DFT results

According to HSE06, Sc2Ni5RhB4 [Cmmm] has an E_f of -0.54 eV per atom.

At the PBEsol level, Ga₄B₂As₃Sb₃ [P3m1] shows an E_f of 0.19 eV per atom.

According to LDA, P2O2Te [I4/mmm] has an E_f of -0.50 eV per atom.

According to r2SCAN, ZnSi₃ [P6̄m2] has an E_f of 0.56 eV per atom.

According to LDA, KSrMg₄ [F4̄3m] has an E_f of 0.02 eV per atom.

According to PET-OMat-S (machine-learned potential), TaGe [I41md] has an E_f of -0.02 eV per atom.

At the r2SCAN level, In₃NP₂ [Imm2] shows an E_f of -0.20 eV per atom.

At the rMS-RPBEl level, AuBe5-type ZrNi₅ shows an E_f of -0.33 eV per atom. In experiments on it, the formation enthalpy is -210 kJ/mol.

At the LAK level, CsCO₃ [R3̄c] (remark: doubtful: it includes the strain energy of another functional's geometry) shows an E_f of -1.46 eV per atom.

At the PBEsol level, TlKHgTe [F-43m] shows an E_f of -0.44 eV per atom.

At the RPA@r²SCAN level, Zr₃NbGa₂N₂ [P3m1] shows an E_f of -1.09 eV per atom.

At the LDA level, NiSiGe [Pmn2₁] shows an E_f of -0.25 eV per atom.

According to r2SCAN, RbAlS₂ [C2/c] has an E_f of -1.54 eV per atom.

According to HSE06, FeCoSn2Si2 [C2] has an E_f of 0.36 eV per atom.

At the HSE06 level, full-Heusler HfPd₂Sn (remark: doubtful: it includes the strain energy of another functional's geometry) shows an E_f of -0.89 eV per atom.

According to PBEsol, Au2Al [P21/m] has an E_f of -0.34 eV per atom. As measured, Au2Al (γ) has a formation enthalpy of -104.7 kJ/mol.